{"formula": "Sn3CdS3Se", "sg": "#160", "xc": "DFT-HSE06", "theoretical band gap [eV]": 0.4}
{"formula": "orthorhombic SnPd", "case": "under uniaxial strain of +1.5% in the [100] direction", "xc": "PET-MAD-S 1.6 (machine-learned potential)", "E_strain [meV atom⁻¹]": 0.754, "uniaxial stress (tension positive) [GPa]": 0.830}
{"formula": "MnNi5Ga4", "sg": "P4/mmm", "xc": "DFT-PBEsol", "net spin moment [Bohr magnetons per atom]": 0.4}
{"formula": "ZrSrO3", "sg": "#167", "xc": "DFT-r2SCAN", "atomic volume [Å^3/atom]": 14, "experiment": "ZrSrO3 (Pnma): volume 13.79 Å³/atom (diffraction)"}
{"formula": "V3Ge", "sg": "#223", "case": "constrained to the V3Sn lattice", "xc": "DFT-PBEsol", "remark": "without LO-TO splitting", "ω_max(Γ) [cm⁻¹]": 211}
{"formula": "PdCoY2C", "sg": "#123", "case": "+2% isotropic strain within the (001) plane", "xc": "DFT-HSE06", "theoretical band gap [eV]": 0.0}
{"formula": "CaBaAsH", "sg": "#186", "xc": "HLE17", "theoretical band gap [eV]": 2.4}
{"formula": "AlGa2N2As", "sg": "#156", "xc": "DFT-r2SCAN", "formation energy [eV per atom]": -0.5}
{"formula": "In2HfSiO7", "sg": "Cm", "xc": "G0W0+BSE", "refractive index n at 589 nm with electron-hole interaction": 1.920}
{"formula": "In3Te4", "sg": "#12", "xc": "DFT-HSE06", "remark": "doubtful: it includes the strain energy of another functional's geometry", "formation energy [eV per atom]": -0.3}
{"formula": "Mg7Zn", "sg": "P-6m2", "case": "+1% uniaxial strain along [1-100], other dimensions held", "xc": "rVV10", "theoretical band gap [eV]": 0.0}
{"formula": "SrBaAs2O6", "sg": "#8", "xc": "DFT (LDA)", "electron effective mass m* [m_e]": 0.37}
{"formula": "La2VNiO6", "sg": "R-3", "case": "+1% biaxial strain in the (0001) plane, other dimensions held", "xc": "DFT-HSE06", "remark": "not the ground state", "largest local magnetic moment (spin contribution) [μB]": 1.700}
{"formula": "B7PAs2Sb4", "sg": "#160", "xc": "MS1", "theoretical band gap [eV]": 0.8}
{"formula": "Sc2Mg2O5", "sg": "#194", "case": "under uniaxial strain of -4.5% in the [1-100] direction", "xc": "rigid-ion Morse (force field)", "atomic volume [Å^3/atom]": 12}
{"formula": "LaNiGa3", "sg": "I4mm", "xc": "RPA@r2SCAN", "formation energy [eV per atom]": -0.6}